1. PrInTe2 (R-3m): HSE06 with spin-orbit coupling where it matters, averaged at 300 K, over all directions (remark: without spin-orbit coupling) ⟨mh*⟩ (HSE06) 0.15 m_e
2. AlAgGeSe₄ (I-4): r2SCAN meta-GGA shear modulus 19 GPa, tensile modulus 47 GPa
3. Sr₂P₂S₆ (P2₁/c), (100) surface: r2SCAN meta-GGA γ_surf 0.26 J m-2
4. NaCl-type scandium phosphide: r2SCAN+rVV10 V/N 18.7 Å³/atom [lab value: volume 18.74 Å³/atom (diffraction)]